First-principles data

monoclinic sulfur dibromide (space group Cc, monoclinic) was studied in HSE06, where its computed minimum direct band gap equals 2.09 eV. Within HSE06, monoclinic Ba4Hg5O8I2 (space group C2/m, monoclinic) is found to have a computed bandgap energy of 2.87 eV. monoclinic dibarium ferrite (space group C2, monoclinic) was studied in r²SCAN, where its volume equals 16.1 Å^3/atom. Within r²SCAN, CaAgCuF6 (space group R-3) is found to have a formation enthalpy of -2.40 eV per atom. Within r²SCAN, Li2Ni4TiO8 (space group P-1) is found to have a net magnetization of 0.13 μ_B/atom. cubic LiCoNiSn (space group F-43m, cubic) (ISPIN = 1) was studied in r²SCAN, where its formation enthalpy equals -0.03 eV per atom. tetragonal ThV2O6 (space group I4/mmm, tetragonal) was studied in r²SCAN+rVV10, where its volume equals 12.4 Å^3/atom. cubic BeMnF3 (space group Pm-3m, cubic) was studied in r²SCAN+U, where its maximum local moment m_max equals 4.91 Bohr magnetons, its magnetisation μ_0M equals 0.00 T and its ferromagnetic stabilization energy relative to the lowest competing magnetic order equals -160 meV per magnetic atom. Ni3GeP2 (space group Cc) was studied in r²SCAN, where its volume equals 12.7 Å^3/atom. Within r²SCAN+rVV10, hexagonal LaPtTe (space group P6_3/mmc, hexagonal) is found to have a formation enthalpy of -1.32 eV per atom. tetragonal NaLiHgO2 (space group P4/nmm, tetragonal) was studied in HSE06, where its net magnetization equals 0.00 μ_B/atom. Within r²SCAN, orthorhombic Yb2PdGe6 (space group Amm2, orthorhombic) is found to have a formation enthalpy of -0.43 eV per atom. Within r²SCAN, cubic Zr3TiPt2 (space group Fd-3m, cubic) is found to have a computed bandgap energy of 0.00 eV. Within r²SCAN, monoclinic Sr3Mn3W2O12 (space group C2, monoclinic) is found to have a volume of 12.4 Å^3/atom. Within r²SCAN, cubic LaYbAl4 (space group F-43m, cubic) is found to have a net magnetization of 0.00 μ_B/atom. Within r²SCAN, Rb2CrCl4 (space group I4/mmm) is found to have a volume of 28.8 Å^3/atom. As measured, Rb2CrCl4 (I4/mmm) has a volume of 29.78 Å³/atom (diffraction).